Calculations on rhombohedral LuYO3 (space group R-3, No. 148) with r2SCAN+U yield a volume per atom of 14.1 Å3/atom. With r2SCAN+rVV10, we obtain for monoclinic Cu2PtCl6 (space group P2_1/c, No. 14) a volume per atom of 22.4 Å3/atom. With r2SCAN+U+rVV10, we obtain for tetragonal Sr2FeO3Cl (space group P4/nmm, No. 129) a volume per atom of 15.6 Å3/atom. Experimentally, it has a volume of 15.72 Å³/atom (diffraction). Calculations on tetragonal CrNiRh (space group P4mm, No. 99) with r²SCAN yield a volume per atom of 12.5 Å3/atom. Calculations on Cs2MnVI6 (space group Fm-3m) with r2SCAN+U+rVV10 yield a volume per atom of 38.4 Å3/atom. With r²SCAN, we obtain for hexagonal HfCo6Ge6 (space group P6/mmm, No. 191) a volume per atom of 12.8 Å3/atom. With r²SCAN, we obtain for cubic YMgNi4 (space group F-43m, No. 216) a volume per atom of 13.9 Å3/atom. Calculations on trigonal NaNiInF6 (space group P321, No. 150) with r2SCAN+U yield a volume per atom of 12.7 Å3/atom.